Computed values

According to BEEF-vdW, a S substitutional on N (S_N) in orthorhombic Hf4BN2 (Cmcm) (site fraction 1/12) has an electronic DOS in a window of about ±0.4 eV centered on the Fermi energy of 0.376 states/eV per atom. At the DFT (LDA) level, cubic GaAgSc2 (Fm-3m) shows an electronic DOS in a window of about ±0.4 eV centered on the Fermi energy of 0.856 states/eV per atom. At the DFT-PBEsol level, orthorhombic Pt3Ti3Ge2Si (Imm2) (remark: doubtful) shows an electron effective mass of 0.53 m_e. According to DFT (r2SCAN), the (11-20) surface of Tl2MnSnCl6 (R-3) (14.8 Å film) (remark: not the ground state) has a magnetic moment of 0.5 Bohr magnetons per atom. According to vdW-DF-C09, tetragonal InNi3(100) (I4/mmm) (t_film = 3.8 Å) has a magnetic moment of 0.3 Bohr magnetons per atom. At the WC level, Hf4Zr3Ti3CuRh (R3m) (remark: doubtful: it includes the strain energy of another functional's geometry) shows a formation energy from the elements of -0.1 eV atom⁻¹. According to AM05, Bi substituting for Sn in BaGaSnH (P3m1) (1 in 9) (remark: doubtful: it includes the strain energy of another functional's geometry) has a substitution energy of 0.2 eV. At the TPSS level, a Re substitutional on Ti (Re_Ti) in TiN (site fraction 1/16) (remark: doubtful: it includes the strain energy of another functional's geometry) shows a substitution energy of 5.0 eV. At the OFR2 level, orthorhombic BiCu3Se4 (Pmn21) shows an electronic DOS in a window of about ±0.4 eV centered on the Fermi energy of 0.642 states/eV per atom. At the r²SCAN+rVV10 level, trigonal Nb5Ta2TiC4 (P3m1) shows an electronic DOS in a window of about ±0.4 eV centered on the Fermi energy of 0.474 states/eV per atom. According to DFT-PBEsol, orthorhombic KAs (P212121) has a formation energy from the elements of -0.4 eV atom⁻¹. Measurements on KAs (P212121) find a formation enthalpy of -102.9 kJ/mol (298 K). At the PET-OMat-S (machine-learned potential) level, a neutral Ti vacancy (V_Ti) (site 2 of 3) in monoclinic TaTi5N6 (C2/m) (pure-element reservoirs, 36-atom supercell) shows a defect formation energy of 2.5 eV. At the DFT (r2SCAN) level, monoclinic Sn3In8 (C2/m) shows an average volume per atom of 27 Å³ per atom. According to DFT (r2SCAN), monoclinic BiSr2SbO2S3 (Cm) has an electron effective mass of 0.40 m_e. At the DFT (r2SCAN) level, the (110) surface of MnCu3Al4 (P4/mmm) (8.2 Å film) shows an electronic DOS in a window of about ±0.2 eV centered on the Fermi energy of 0.269 states/eV per atom, a spin polarisation in the vicinity of the Fermi level of -28.72 % and a maximum site-projected spin moment of 3.870 Bohr magnetons. According to optB88-vdW, the (110) surface of TaNbMo2 (P4/mmm) (4.5 Å film) has a calculated energy gap of 0.0 eV. According to PET-MAD-S 1.6+D3(BJ) (machine-learned potential), the (100) surface of CaHfS3 (Pnma) (10.4 Å film) has a surface energy per unit area of 0.9 J m-2. At the PBEsol+D3(BJ) level, a Se substitutional on Br (Se_Br) in a sheet of LaBrI2 (site fraction 1/8) shows a net spin magnetisation per cell of 1 Bohr magnetons and a maximum site-projected spin moment of 0.703 Bohr magnetons. According to hybrid DFT (HSE06), a Ti substitutional on Sn (Ti_Sn) in chalcopyrite SnZnAs2 (site fraction 1/8) has a calculated largest energy gap near the Fermi level of 1.075 eV and a calculated energy separation between the highest filled and lowest empty states of 1.075 eV. In experiments on undoped SnZnAs2 (I-42d), the band gap is 0.75 eV. According to DFT (r2SCAN), a Sb substitutional on Ca (Sb_Ca) (site 1 of 2) in rhombohedral ZnCa2TeO6 (R3) (site fraction 1/6) (remark: doubtful: it includes the strain energy of another functional's geometry) has a substitution energy of 6.6 eV. At the hybrid DFT (HSE06) level, a neutral native Sn interstitial (Sn_i) in tetragonal SnGe2SiSe8 (P-4) (pure-element reservoirs, 48-atom supercell) shows a defect formation energy of 0.8 eV. At the hybrid DFT (HSE06) level, Ta2VC2 (R-3m) (remark: doubtful: it includes the strain energy of another functional's geometry) shows a formation energy from the elements of -0.7 eV atom⁻¹. According to vdW-DF2, cubic Ru6Hf2B (Fm-3m) has an electronic DOS in a window of about ±0.4 eV centered on the Fermi energy of 1.223 states/eV per atom. According to DFT-PBEsol, cubic InCa3O (Pm-3m) has a formation energy from the elements of -1.5 eV atom⁻¹. According to DFT (r2SCAN), tetragonal Sc4Mg5Ca (P4/mmm) has an electronic DOS in a window of about ±0.4 eV centered on the Fermi energy of 0.955 states/eV per atom. At the DFT (r2SCAN) level, cubic InCuRhNb (F-43m) (remark: doubtful: the gap is so narrow that the bands may be crossed or inverted) shows a calculated energy gap of 0.1 eV. At the hybrid DFT (HSE06) level, a Ti substitutional on Ru (Ti_Ru) in rhombohedral TlRuF6 (R-3) (site fraction 1/4) (remark: doubtful: it includes the strain energy of another functional's geometry) shows a substitution energy of -5.9 eV. According to DFT (r2SCAN), a neutral native Li interstitial (Li_i) in orthorhombic BiLiCs2 (Cmcm) (32 atoms per supercell) has a max. displacement of host atoms of 0.706 Å. At the BEEF-vdW level, monoclinic Ga6InP3As4 (Cm) shows a calculated largest energy gap near the Fermi level of 0.653 eV and a calculated energy separation between the highest filled and lowest empty states of 0.653 eV. At the r²SCAN+rVV10 level, a neutral native P interstitial (P_i) in hexagonal AlCa3Na3P4 (P63mc) (pure-element reservoirs, 44-atom supercell) (remark: doubtful: it includes the strain energy of another functional's geometry) shows a defect formation energy of 1.1 eV. At the rigid-ion Morse (force field) level, monoclinic Zn2Mg2SrO5 (C2/m) shows a Debye temperature ΘD from the average sound velocity of 525.3 K. According to TM, cubic CmO (Fm-3m) (remark: not the ground state) has an average volume per atom of 15 Å³ per atom.